Simulation summary

r²SCAN + spin-orbit coupling predicts that holes in BiCa4SbO (I4mm, #107) (remark: The undoped crystal's own electrons and holes change the coefficient by 10 μV/K or more up to 10¹⁸ per cm³ at 900 K, and the second set's often at heavier doping and lower temperature too. Those values hang on the gap, and on giving electrons and holes the same relaxation time. r2SCAN usually makes a gap too narrow. HSE06 gives these bands a gap of 1.09 eV) has a largest ratio of power factor to scattering time at 300 K of 4.2 ×10¹⁰ W/(m K² s), a largest ratio of power factor to scattering time at 600 K of 13 ×10¹⁰ W/(m K² s) and a largest ratio of power factor to scattering time at 900 K of 21 ×10¹⁰ W/(m K² s).
r2SCAN predicts that In3CuP2S2 (P-4m2, #115) has a square root of the per-axis mean-square displacement (MSD) of Cu at 298 K of 0.138 angstrom, a square root of the per-axis mean-square displacement (MSD) of In at 298 K of 0.101 angstrom, a square root of the per-axis mean-square displacement (MSD) of P at 298 K of 0.095 angstrom and a square root of the per-axis mean-square displacement (MSD) of S at 298 K of 0.096 angstrom.
r2SCAN predicts that SnSiF6 (C2/c) has a maximum polar-mode LO frequency ω_LO of 850 cm^-1.
HSE06 + spin-orbit coupling gives holes in Li4As2O7 (P-1) (remark: The holes are so heavy that they may hop rather than move in bands, which the calculation assumes) a Seebeck coefficient α for a doping density of 1e+18/cm³ at 300 K of 721 uV/K, a Seebeck coefficient α for a doping density of 1e+19/cm³ at 300 K of 522 uV/K, a Seebeck coefficient α for a doping density of 1e+20/cm³ at 300 K of 325 uV/K and a Seebeck coefficient α for a doping density of 1e+21/cm³ at 300 K of 135 uV/K.
Experimentally, AgGaTe2 (I-42d) has an electronic permittivity of 11.86 (in the basal plane, 300 K) and a size of the birefringence of 0.038 (at 1300 nm). Experimentally, AgGaTe2 (chalcopyrite, I-42d) has a refractive index of 3.3. HSE06 predicts that AgGaTe2 (P-4m2) has an electronic contribution to the dielectric constant of 9.25, an index of refraction (n) of 3.04, a double refraction of 0.012, a reflectance in the transparent region below the gap of 0.255 and an electronic contribution to the polarizability of 21.1 Å³ per formula unit.
r²SCAN+rVV10 predicts that SnK4Te2Se2 (Pnma, #62) has a vibrational free energy F_vib at T = 50 K of 18 meV/atom, a vibrational free energy F_vib at T = 100 K of 9 meV/atom, a vibrational free energy F_vib at T = 200 K of -21 meV/atom, a vibrational free energy F_vib at T = 298 K of -64 meV/atom, a vibrational free energy F_vib at T = 600 K of -238 meV/atom and a vibrational free energy F_vib at T = 1000 K of -530 meV/atom.
r²SCAN + spin-orbit coupling gives holes in In2GeS4 (C2/m) (remark: The undoped crystal's own electrons and holes change the coefficient by 10 μV/K or more up to 10¹⁹ per cm³ at 900 K, and the second set's often at heavier doping and lower temperature too. Those values hang on the gap, and on giving electrons and holes the same relaxation time. r2SCAN usually makes a gap too narrow. HSE06 gives these bands a gap of 1.15 eV) a Seebeck coefficient α for a doping density of 1e+18/cm³ at 600 K of 631 uV/K, a Seebeck coefficient α for a doping density of 1e+19/cm³ at 600 K of 438 uV/K, a Seebeck coefficient α for a doping density of 1e+20/cm³ at 600 K of 245 uV/K and a Seebeck coefficient α for a doping density of 1e+21/cm³ at 600 K of 86 uV/K.
r2SCAN predicts that ZnGeP2 (P-4m2) has a root-mean-square displacement of zinc along the c axis at 298 K of 0.091 angstrom, an rms displacement of Zn perpendicular to c at 298 K of 0.092 angstrom, a root-mean-square displacement of germanium along the c axis at 298 K of 0.080 angstrom, an rms displacement of Ge perpendicular to c at 298 K of 0.078 angstrom, a root-mean-square displacement of phosphorus along the c axis at 298 K of 0.079 angstrom and an rms displacement of P perpendicular to c at 298 K of 0.080 angstrom.
r²SCAN+U predicts that CrInO3 (R-3, #148) has a mean on-site force constant Φ_ii of In of 271 N/m, a mean on-site force constant Φ_ii of Cr of 352 N/m and a mean on-site force constant Φ_ii of O of 216 N/m.
r2SCAN gives perovskite RhNdO3 (Pnma, #62) a maximum polar-mode LO frequency ω_LO of 628 cm^-1.
r2SCAN gives CaMg6ZnO8 (P4/mmm) (at 600 K) a median heat-carrier MFP of 21 nm, a median group velocity v_g of the heat carriers of 5.3 km/s and a median lifetime of the phonons responsible for heat conduction of 3.8 ps.
r2SCAN predicts that Ga2Ca3Si3O12 garnet has a largest phonon frequency in the Brillouin zone of 999 cm^-1, an average phonon frequency ⟨ω⟩ of 448 cm^-1, a Debye temperature θ_D from the average phonon frequency of 860 K, a maximum phonon gap width Δω_max of 183 cm^-1, an E_ZPE of 83.3 meV/atom and a mass-specific isochoric heat capacity at 298 K of 0.638 kJ/(kg K).